DFT results

Co-Al compound CoAl<sub>3</sub> (P4/mmm), +1.6% (001) biaxial strain
functional: r2SCAN
remark: without LO-TO splitting
highest phonon wavenumber at q = 0 (without LO–TO splitting): 320 cm-1

hafnium niobium vanadium selenide (HfNbV<sub>2</sub>Se<sub>8</sub>) (P2/m)
functional: revPBE
remark: doubtful: the cells may differ in a second way, such as a distortion that only some of them made, so their differences needn't come from the stated change
density of states N(E) averaged over approximately E<sub>F</sub> ± 0.4 eV: 0.490 states/eV per atom
spin polarization P close to the Fermi level: 53.92 %
max. atomic spin moment m<sub>s</sub>: 1.378 μB

double perovskite WCrSr<sub>2</sub>O<sub>6</sub>
functional: WC
magnetic moment: 0.20 μ_B/atom

calcium nickel zinc fluoride (CaNiZnF<sub>6</sub>) (P-31c)
functional: PBE+U
a: 5.299 angstrom
unit cell dimension c: 9.855 angstrom

cobalt nickel boride (CoNi<sub>3</sub>B<sub>2</sub>) (Fmm2), -2% strain applied along the [001] axis
functional: PBEsol
density of states N(E) averaged over approximately E<sub>F</sub> ± 0.2 eV: 0.696 states/eV per atom
spin polarization P close to the Fermi level: -14.52 %
max. atomic spin moment m<sub>s</sub>: 0.565 μB
strain-induced change in total energy: 4.100 meV atom⁻¹
longitudinal stress in uniaxial tension (+) or compression (−): -8.098 GPa

lead hafnium titanium oxide (Pb<sub>2</sub>HfTiO<sub>6</sub>) (Amm2)
functional: PBEsol
a: 4.017 angstrom
cell length b: 7.986 angstrom
unit cell dimension c: 8.303 angstrom
ρ<sub>calc</sub>: 9.186 g/cc
average nearest-neighbor distance ⟨d<sub>NN</sub>⟩: 2.036 angstrom
shortest Pb–X distance (X any atom): 2.444 angstrom

Pb2TiNbO6 (P4/mmm)
functional: PBE
remark: doubtful
magnetic moment: 0.03 μ_B/atom

Ge-IV
functional: PBE
cell volume per atom: 22.6 Å^3/atom
experimental value: Ge (Fd-3m): volume = 22.64 Å³/atom (298 K, diffraction)

wurtzite MgO
functional: PW91
energy difference ΔE vs. the rock salt (B1) structure: 122.1 meV atom⁻¹

zirconium tin sulfide (ZrSn<sub>3</sub>S<sub>8</sub>) (R-3m)
functional: PBEsol
formation energy: -0.68 eV per atom

Ti<sub>2</sub>SiTe<sub>6</sub> (C2/m), -1% (001) biaxial strain
functional: PBE+D3(BJ)
a: 19.94 angstrom
cell length b: 3.592 angstrom
unit cell dimension c: 6.359 angstrom
ρ<sub>calc</sub>: 6.489 g/cc
average nearest-neighbor distance ⟨d<sub>NN</sub>⟩: 2.713 angstrom
shortest bond length from Ti to its first coordination sphere: 2.724 angstrom

zirconium titanium tin telluride (ZrTiSn<sub>2</sub>Te<sub>8</sub>) (P2/m)
functional: PBE+D3(BJ)
formation energy: -0.41 eV per atom

MgPbSSe (P3m1)
functional: PBE+U
hole eff. mass (directional harmonic avg.): 0.601 mₑ

rubidium yttrium fluoride (RbYF<sub>4</sub>) (R-3m)
functional: PBEsol
lowest optical phonon frequency at Γ (imaginary shown as negative): 70.57 cm-1

MoWS<sub>2</sub>Se<sub>2</sub> (P-6m2), +1% uniaxial deformation along [1-100], cell otherwise fixed
functional: PET-OMat-S+D3(BJ) (machine-learned potential)
strain-induced change in total energy: 1.162 meV atom⁻¹
longitudinal stress in uniaxial tension (+) or compression (−): 1.977 GPa

tantalum niobium silicide (Ta<sub>2</sub>NbSi<sub>6</sub>) (C222)
functional: MACE-MPA-0 (machine-learned potential)
remark: without LO-TO splitting
highest phonon wavenumber at q = 0 (without LO–TO splitting): 394 cm-1

yttrium scandium aluminum nitride (Y<sub>3</sub>Sc<sub>2</sub>AlN<sub>6</sub>) (P2/m)
functional: r2SCAN
average electron effective mass: 0.28 mₑ

tetragonal perovskite ZrSrO<sub>3</sub>
functional: PBEsol
cell volume per atom: 14.0 Å^3/atom
experimental value: ZrSrO3 (Pnma): volume = 13.79 Å³/atom (diffraction)

Sc2InGa3N6 (Amm2)
functional: PBE
cell volume per atom: 11.0 Å^3/atom

Mn-Fe compound MnFe<sub>3</sub> (P-6m2)
functional: SevenNet-l3i5 (machine-learned potential)
relative energy vs. the Cmmm polymorph: -74.02 meV atom⁻¹

epsilon-FeSi, +2% (111) biaxial strain
functional: r2SCAN+rVV10
cell volume per atom: 11.0 Å^3/atom

Ta-W-Mo compound TaWMo<sub>2</sub> (P2/m)
functional: EAM (force field)
Hill-averaged shear modulus G<sub>H</sub>: 115.1 GPa
Young's modulus (Voigt–Reuss–Hill average): 301.1 GPa
Poisson's ratio ν<sub>H</sub> in the Hill approximation: 0.308
polycrystalline P-wave velocity: 5.394 km s⁻¹
isotropic aggregate V<sub>S</sub>: 2.843 km s⁻¹
Debye temperature (elastic): 373.8 K

GeSi2O6 (C222)
functional: GLLB-SC
remark: doubtful
hole eff. mass (directional harmonic avg.): 3.244 mₑ

Mn-Pt-Bi compound MnPtBi (P4<sub>2</sub>/mmc)
functional: r2SCAN
density of states N(E) averaged over approximately E<sub>F</sub> ± 0.2 eV: 0.409 states/eV per atom
spin polarization P close to the Fermi level: -8.25 %
max. atomic spin moment m<sub>s</sub>: 4.325 μB

Au<sub>2</sub>Na<sub>2</sub>SeTe (P4mm)
functional: revPBE
remark: doubtful: it includes the strain energy of another functional's geometry
formation energy: -0.37 eV per atom

TiSi<sub>2</sub>GeO<sub>8</sub> (P-1), in the SnSi<sub>2</sub>GeO<sub>8</sub> lattice
functional: mBJ
hole eff. mass (directional harmonic avg.): 1.795 mₑ

GeS, nanosheet
functional: SevenNet-0 (machine-learned potential)
remark: doubtful: it relaxed to a cell whose proportions differ from the given one's by over 8%; without LO-TO splitting
highest phonon wavenumber at q = 0 (without LO–TO splitting): 228 cm-1

ZnCdSeTe (R3m), -1.6% (0001) biaxial strain
functional: PET-MAD-S 1.6 (machine-learned potential)
cell volume per atom: 28.1 Å^3/atom

Pt<sub>3</sub>PdGe<sub>2</sub>Si<sub>2</sub> (Pm)
functional: rev-vdW-DF2
remark: doubtful: it includes the strain energy of another functional's geometry
formation energy: -0.54 eV per atom

Al<sub>3</sub>Ga<sub>3</sub>N<sub>5</sub>P (P3m1)
functional: PBE
a: 3.267 angstrom
unit cell dimension c: 16.19 angstrom
ρ<sub>calc</sub>: 4.340 g/cc
average nearest-neighbor distance ⟨d<sub>NN</sub>⟩: 1.976 angstrom

cesium tantalum telluride CsTaTe3 (P6_3/mmc)
functional: PBEsol
cell volume per atom: 34.3 Å^3/atom

SnPtS4 (P3m1)
functional: MACE-MPA-0+D3(BJ) (machine-learned potential)
cell volume per atom: 20.6 Å^3/atom